Computed values

[MACE-MPA-0 (machine-learned potential)] Sn2ZrHfO6 (P4/mmm) (remark: without LO-TO splitting): top zone-centre optical mode = 745 cm-1
[PBE+D3(BJ)] MoS2Se2W (P-6m2, hexagonal) (remark: without LO-TO splitting): top zone-centre optical mode = 456 cm-1
[DFT (PBE)] F3Ga (R-3c, rhombohedral) (remark: without LO-TO splitting): top zone-centre optical mode = 621 cm-1
[LAK] BaMn2O5Y (P4/mmm, tetragonal), spins ferromagnetic: net magnetization = 0.98 μB/atom; vs expt.: BaMn2O5Y (P4/nmm): saturation moment per atom = 0.1056 μB (powder, magnetization)
[DFT (PBE)] BaO6SrTi2 (Cm, monoclinic): mean atomic volume = 13.0 A^3/atom
[DFT (PBEsol)] TiNi2Al (Fm-3m): E_f = -0.63 eV per atom
[DFT (PBE)] Pb2BiTaO6 (P4/mmm), at 3 GPa: relative volume change = -2.512 %
[HSE06@PBE] Bi2Te3, freestanding sheet, +2% uniaxial strain along a shortest lattice vector: theoretical min. direct gap = 1.720 eV
[DFT (LDA)] Se4Te2Ti3 (P-3m1, trigonal), on the lattice of Ti3S4Te2: theoretical energy gap = 0.00 eV
[PBE+U] CdCoO2 (Pmc21, orthorhombic), spins alternating (100) planes: net magnetization = 0.00 μB/atom
[DFT (PBEsol)] MnCoPt6 (P4mm), +1.5% uniaxial strain along [100]: density of states within about 0.4 eV of the Fermi energy = 1.126 states/eV per atom, maximum site-projected spin moment = 3.651 μ_B, strain energy Es = 2.296 meV/atom, uniaxial normal stress (compression negative) = 3.361 GPa
[DFT (LDA)] GeS4Sb2, freestanding sheet, -2.4% uniaxial strain in its plane, at right angles to a shortest lattice vector (remark: doubtful): IP = 5.25 eV